MACE-MPA-0 (machine-learned potential) run on orthorhombic Ga₃Ru₅ (space group Cmmm) finished: min. optical phonon freq. at Γ (imag. as negative) = -34.35 cm⁻¹
DFT-PBE run on monoclinic MoN₄W₂Zr (space group P2/m) (remark: doubtful: the k-mesh, or the interpolation on it, may be too coarse) finished: density of electronic states g(E) within roughly 0.2 eV on either side of the Fermi level = 0.414 states/eV per atom
DFT-PBEsol run on rhombohedral InN₄ScY₂ (space group R3m), (11-20) biaxial strain, ε∥ = +2.4%, ε⊥ = 0 finished: calculated minimum vertical band gap = 1.314 eV
DFT-PBE run on rhombohedral GeMgO₆SiZn (space group R3), under biaxial strain of +1.5% in the (0001) plane finished: strain energy = 6.253 meV per atom, mean in-plane stress (negative in compression) = 6.727 GPa
GW (G₀W₀@PBE) run on tetragonal Li₂O₇SrTa₂ (space group I4/mmm), +3% [001] uniaxial strain finished: calculated minimum vertical band gap = 4.204 eV; vs measured: Li2O7SrTa2 (Cmcm): optical gap = 3.9 eV (roughly, at an unstated temperature, by diffuse reflectance, on a powder)
SevenNet-0 (machine-learned potential) run on trigonal AlGaN₄Y₂ (space group P3m1), at p = 3 GPa finished: volume = 15 Å³ per atom
DFT-PBE run on rhombohedral ordered Mg₀.₅Cd₀.₅S (space group R3m), under biaxial strain of -3% in the (10-10) plane finished: volume = 24 Å³ per atom
DFT-PBEsol run on tetragonal CoFe₆Pt (space group P4/mmm), under biaxial strain of -0.5% in the (001) plane finished: out-of-plane strain normal to (001) = 0.668 %
DFT-PBEsol run on monoclinic LuNbO₄ (lutetium niobate) (space group P2/c), under biaxial strain of +1.5% in the (001) plane finished: volume = 12 Å³ per atom
hybrid DFT (HSE06) run on cubic O₃SnTi finished: calculated energy gap = 2.0 eV; vs measured: O3SnTi (R-3): band gap = 1.82 eV (powder, diffuse reflectance)
DFT (r2SCAN) run on orthorhombic ordered W₀.₅Mo₀.₅O₃ (space group Imma), at p = 6 GPa finished: calculated minimum vertical band gap = 0.510 eV
AM05 run on zinc-blende Si₀.₅Ge₀.₅, sheared by +1.12% between the [110] and [001] axes finished: calculated energy gap = 0.6 eV; vs measured: Si0.5Ge0.5 (alloy, amorphous): optical gap = 1.45 eV (film, hydrogenated a-Si,Ge:H, about 50 at.% Ge, glow discharge, Tauc plot)